First-principles data

compound; space group; case; measured; method; remark; result
BiSbTe3; -; substitutional In impurity at the Bi site (In(Bi)) in a sheet, substitution level 1/4; -; PBE+D3; doubtful; CBM depth below vacuum 4.60 eV
TaW2Mo2; C2/m; (100) surface, 19.4 Å film; -; LDA; -; density of states within about 0.2 eV of the Fermi energy 0.624 states/eV per atom
ilmenite-type LiNbO3; R-3, #148; -; -; PBE; doubtful; CBM effective mass 2.41 m_e
Sn2PtS4Se2; C2/m, #12; sheet, number of layers: 2; -; PBE+D3(BJ); -; cleavage energy Ecl 0.38 J/m²
Fe3PtPd2(1 1 0); P4/mmm, #123; 3.8 Å slab; -; PBE; -; "density of states within about 0.2 eV of the Fermi energy 1.042 states/eV per atom; DOS spin polarization near EF -70.68 %; maximum spin magnetic moment on a single atom 3.100 Bohr magnetons"
CdPbO2(0 1 0); P2_1/m, #11; 4.0 Å slab; -; HSE06@PBE; -; calculated min. direct gap 3.624 eV
α-CaH2(0 1 0); -; 5.3 Å slab; -; PET-OMAD-S (machine-learned potential); -; surface formation energy 0.77 J/m²
SnGe3O8; Cmmm; neutral H interstitial, 24-atom cell, from the pure elements; -; PBE; -; defect formation energy 1.10 eV
YAlO3; R-3c, #167; -; -; HSE06; -; calculated min. direct gap 6.867 eV
BiSbSTe2; R3m, #160; -; -; PET-OMat-S+D3(BJ) (machine-learned potential); -; bulk elastic modulus 38 GPa
Ta2NbAl9(1 0 0); C2/m, #12; 12.7 Å slab; -; WC; doubtful: it includes the strain energy of another functional's geometry; surface formation energy 2.50 J/m²
LiAlNi4Se8; I-4m2; neutral Se vacancy (next to 1 Al and 3 Ni), 28-atom cell; -; AM05; -; density of states within about 0.4 eV of the Fermi energy 0.642 states/eV per atom
rutile VO2(0 0 1); P4_2/mnm, #136; 7.0 Å slab; -; PBE+U; -; magnetic moment per atom 0.33 μ_B/atom
CoNiAl(11-20); P3m1, #156; 3.9 Å slab; -; PBE; -; work function 3.91 eV
ordered Ta0.5Nb0.5Mo0.5W0.5As4; Cm, #8; -; -; r2SCAN; -; "mean separation ⟨d⟩ between tungsten and its 11 closest neighbors 2.820 Å; mean separation ⟨d⟩ between molybdenum and its 11 closest neighbors 2.826 Å"
TaNbCN; P3m1, #156; substitutional Se impurity at the C site (Se(C)), substitution level 1/9; -; MACE-MPA-0 (machine-learned potential); -; substitution energy E_sub 2.87 eV
La3Sc; Imm2, #44; substitutional Hf impurity at the Sc site (Hf(Sc)), doped with 11.1% hafnium; -; r2SCAN; -; ΔV/V (per-atom volumes) -0.731 %
Li3Sb; Pm-3m, #221; -; Li3Sb (Fm-3m): volume 17.75 Å³/atom (diffraction); LDA; -; average volume per atom 17.1 Å³/atom
MnCoS2; P-3m1; -; -; PET-OMat-S (machine-learned potential); -; lowest optical phonon frequency at Γ (imaginary shown as negative) 130.1 cm⁻¹
CuAl3; P-3m1; -; -; PBEsol; -; average volume per atom 14.8 Å³/atom
MgSn2O5(0 0 1); Cmcm, #63; 5.1 Å slab; -; PBE+D3(BJ); -; calculated min. direct gap 0.253 eV
CsZnBP2O8; P-1, #2; -; volume 14.38 Å³/atom (diffraction); LDA; -; average volume per atom 13.6 Å³/atom
SrHBr; P4/nmm, #129; substitutional S impurity at the Br site (S(Br)), substitution level 1/16; -; PET-OMat-S (machine-learned potential); -; substitution energy E_sub 1.08 eV
TiPtSe3Te; Cm; sheet, 4 layers; -; PBE+D3(BJ); -; "mean nearest-neighbor separation 2.512 Å; separation of the outermost nuclei along the surface normal 21.68 Å; average interlayer distance d 6.084 Å"